Calculated properties

Compound	Space group	Functional	Volume [Å3/atom]	experiment
BiNF3	C2/c	r2SCAN+rVV10	15.9	-
O15 Pb5 Ti4 Zr1	No. 35	r²SCAN	13.4	-
L12 TiAl3	Pm-3m	r²SCAN	15.5	-
CeP5	P21/m	r²SCAN	21.2	-
Fe3 H6 O14 S2 Tl1	No. 166	r2SCAN+U	10.6	Fe3 H6 O14 S2 Tl1 (R32): volume = 10.48 Å³/atom (183 K, diffraction)
BaMgO2	P3121	r²SCAN	17.0	-
As1 Cu2 O7 V1	No. 8	r²SCAN	12.6	-
O4 Ti1 Zn2	No. 74	r²SCAN	10.8	O4 Ti1 Zn2 (P4322): volume = 10.81 Å³/atom (diffraction)
Ca5 Nb4 O15	No. 164	r²SCAN	12.7	-
Sr4(CN2)N2	Pnma	r²SCAN	18.8	volume = 18.72 Å³/atom (150 K, diffraction)
Hg1 Mg1 S4 Zn2	No. 121	r²SCAN	21.8	-
Ag1 Cr2 O8 Y1	No. 82	r²SCAN	12.0	-